{"compound": "CuSe", "space_group": "Pmmn", "method": "r²SCAN+rVV10", "optical transmission window width above the lowest-energy plasmon [eV]": 0.00, "width of the hyperbolic energy window [eV]": 1.48, "CIELAB chroma": 22, "lightness L*": 70, "CIELAB red–green component": -8, "b*": 20}
{"compound": "Rb2HfF6", "space_group": "P-3m1", "method": "HSE06", "calculated smallest direct band-gap energy Eg,dir [eV]": 9.66}
{"compound": "RbBrF6", "space_group": "R-3m", "method": "r2SCAN", "magnetization M [Bohr magnetons per atom]": 0.00}
{"compound": "ordered ZnI1.5Cl0.5", "space_group": "C2", "method": "r²SCAN, static, by perturbation theory", "powder-averaged static SHG coefficient [pm/V]": 7.11, "maximum static SHG coefficient for parallel polarizations [pm/V]": 11.56}
{"compound": "BiI2Br", "space_group": "Pnma", "method": "r²SCAN+D4", "V/N [Å^3/atom]": 41.8}
{"compound": "orthorhombic CsSnBr3", "method": "r²SCAN+rVV10", "calculated band-gap energy [eV]": 0.88}
{"compound": "Y2Os", "space_group": "I4/mmm", "method": "r2SCAN", "V/N [Å^3/atom]": 25.5}
{"compound": "Pb2WO5", "space_group": "C2/c", "experimental value": "band gap = 3.4 eV (powder, UV/Vis reflectance edge)", "method": "r2SCAN", "calculated band-gap energy [eV]": 2.30}
{"compound": "LuAgTe2", "space_group": "P-421m", "method": "r²SCAN+rVV10", "V/N [Å^3/atom]": 28.1}
{"compound": "Ba2Zn3Se", "space_group": "R-3m", "method": "r²SCAN+rVV10", "width of the hyperbolic energy window [eV]": 1.23, "CIELAB chroma": 16, "lightness L*": 73, "CIELAB red–green component": -4, "b*": 16, "smallest principal value of ħω_p [eV]": 0.36}
{"compound": "ZnGa2GeO6", "space_group": "R3", "method": "HSE06", "magnetization M [Bohr magnetons per atom]": 0.00}
{"compound": "Sr3Au2Te2", "space_group": "R-3m", "method": "PBE", "V/N [Å^3/atom]": 33.1}